DFT results

When NaV2O5 in Pmmn is calculated with PBE+U, the spin moment of V is 0.40 μB.

When CaTi2O4-type magnesium chromite is calculated with vdW-DF2, the lattice constant a is 2.903 Å, the lattice constant b is 9.710 Å and the lattice constant c is 9.914 Å. As measured, MgCr2O4 (Cmcm) has a = 2.851, b = 9.489, c = 9.679 Å (powder, X-ray diffraction, on the paper's own axes).

We ran PBE0 on zircon-type yttrium vanadate (remark: the highest polar mode's) and found that its TO phonon at Γ is 829 cm⁻¹.

When BaEu2ZnO5 in Pnma is calculated with HSEsol, the spin moment of Eu is 5.89 μB.

When full-Heusler Ni2HfSn in Fm-3m is calculated with GGA-PBE, the volume is 15.5 Å³ per atom. Measurements on it find a volume of 15.19 Å³/atom (diffraction).

When cadmium tin diphosphide chalcopyrite is calculated with GGA-PBEsol, the static dielectric constant is 15.9. Experimentally, CdSnP2 (I-42d) has a static permittivity of 11.8 (chalcopyrite).

We ran RPBE on Cs2MgSe8Sn3 in #19 (remark: it relaxed far from the starting structure) and found that its volume is 43.2 Å³ per atom. In experiments on it, the volume is 33.29 Å³/atom (293 K, diffraction).

We ran HSE06, corrected for spin-orbit coupling on ISSc in #59 and found that its calculated band gap is 2.72 eV.

When titanium(II) bromide in #164 is calculated with BEEF-vdW, the lattice constant a is 3.856 Å and the lattice constant c is 6.673 Å. When it is measured, a = 3.629, c = 6.492 Å (CdI2 type).

We ran optB88-vdW on perovskite calcium tin oxide and found that its isotropic shear modulus is 79.9 GPa, its isotropic Young's modulus is 204 GPa, its isotropic Poisson's ratio is 0.274, its elastic constant C11 is 278 GPa, its elastic constant C12 is 92.8 GPa and its elastic constant C13 is 109 GPa. In experiments on it, the shear modulus is 89.3 GPa (powder, ultrasonic interferometry).

We ran G0W0@r2SCAN on Pb3O4 in P42/mbc (on the r2SCAN structure) and found that its calculated band gap is 2.55 eV. Experiment gives Pb3O4 (P42/mbc) a band gap of 2.1 eV (n-type).

When indium(II) telluride in #225 is calculated with HSE06+D3 (remark: the same as its TO mode, since it is a metal in this method), the LO phonon at Γ is 96.5 cm⁻¹.

We ran HSE on Ba2InTe5Y in #36 and found that its formation energy is -1.53 eV per atom.

When Au2Hf in #139 is calculated with HSE06+D3, the lattice constant a is 3.495 Å and the lattice constant c is 8.642 Å. As measured, it has a = 3.527, c = 8.663 Å (MoSi2 type).

We ran r²SCAN on SrCu2O2 in I41/amd and found that its lattice constant a is 5.459 Å and its lattice constant c is 9.795 Å. When it is measured, a = 5.469, c = 9.826 Å (powder).

We ran MS2 on NaInTe2 in I4/mcm and found that its lattice constant a is 8.261 Å and its lattice constant c is 7.133 Å. When it is measured, a = 8.33 Å.

We ran OFR2 on wurtz-stannite CdCu2S4Si and found that its lattice constant a is 7.577 Å, its lattice constant b is 6.405 Å and its lattice constant c is 6.213 Å. In experiments on CdCu2S4Si (Pmn21), a = 7.609, b = 6.481, c = 6.249 Å (single crystal, 296 K, single-crystal XRD, on the paper's own axes).

We ran optB86b-vdW on BPt2 in #194 and found that its lattice constant a is 2.926 Å and its lattice constant c is 10.384 Å.

When La2S3 in Pnma is calculated with r2SCAN0, the Debye temperature is 310 K. As measured, it has a Debye temperature of 317 K (α).

When diamond cubic elemental silicon is calculated with PET-MAD, harmonic, on a structure that the potential relaxed and DFT didn't (remark: the same as without the splitting, since it has no polar mode), the highest phonon at Γ with LO-TO splitting is 510 cm⁻¹. Measurements on it find a zone-centre LO phonon of 63 meV (300 K).

When claudetite I (diarsenic trioxide) (lattice parameters and atomic positions from r2SCAN+rVV10) is calculated with B3LYP (remark: it relaxed far from the starting structure), the calculated band gap is 5.47 eV. In experiments on As2O3 (P21/c), the band gap is 4.0 eV (monoclinic).

We ran optB86b-vdW on orthoferrite samarium ferrite and found that its volume is 11.6 Å³ per atom. As measured, it has a volume of 11.63 Å³/atom (diffraction).

When Ni12P7Yb2 in #174 is calculated with rVV10, the lattice constant a is 9.130 Å and the lattice constant c is 3.699 Å. In experiments on it, a = 9.051, c = 3.658 Å (diffraction).

We ran r2SCAN+rVV10 on chalcopyrite copper indium selenide and found that its volume is 24.2 Å³ per atom. Experiment gives CuInSe2 (I-42d) a volume of 24.30 Å³/atom (293 K, diffraction).